Simulation summary

trigonal Hf2ZrCN2 (P3m1) was studied in PET-MAD-S 1.6 (machine-learned potential), where its atomic volume equals 12.2 Å³/atom.
cubic ZrPtGe (F-43m) (-3% biaxial strain in the (001) plane) was studied in PET-OMat-S (machine-learned potential), where its atomic volume equals 19.4 Å³/atom. Measurements on unstrained ZrPtGe (Pnma) find a volume of 16.91 Å³/atom (295 K, diffraction).
MgIn2HfO6 (R3) (-4.5% uniaxial strain along [11-20]) was studied in HSE06, where its atomic volume equals 11.9 Å³/atom.
Within PET-OMat-S+D3(BJ) (machine-learned potential), trigonal MgZn2N2 (P-3m1) (-1% biaxial strain in the (0001) plane) is found to have an atomic volume of 10.7 Å³/atom.
Within MACE-MPA-0 (machine-learned potential), Sr2AlNbO6 (Fm-3m) (-0.5% biaxial strain in the (110) plane) is found to have an atomic volume of 12.1 Å³/atom.
Sn2PtS4Se2 (C2/m) (+0.5% biaxial strain in the (100) plane) was studied in rVV10, where its atomic volume equals 23.4 Å³/atom.
Within PET-OMat-S (machine-learned potential), rhombohedral ordered InP0.75As0.25 (R3m) is found to have an atomic volume of 27.2 Å³/atom.
Within vdW-DF-cx, hexagonal Ni3InSn2 (P6/mmm) (+3% biaxial strain in the (0001) plane) is found to have an atomic volume of 18.0 Å³/atom.
MgNbPt2 (P4/mmm) was studied in r2SCAN, where its atomic volume equals 15.8 Å³/atom.
Within LDA, tetragonal SnB2Se4 (I422) is found to have an atomic volume of 20.1 Å³/atom.
trigonal ordered AlP0.5Sb0.5 (P3m1) was studied in PET-MAD-S 1.6 (machine-learned potential), where its atomic volume equals 24.8 Å³/atom.
hexagonal Cu2SnSb (P-6m2) was studied in HISS+SOC, where its atomic volume equals 19.1 Å³/atom.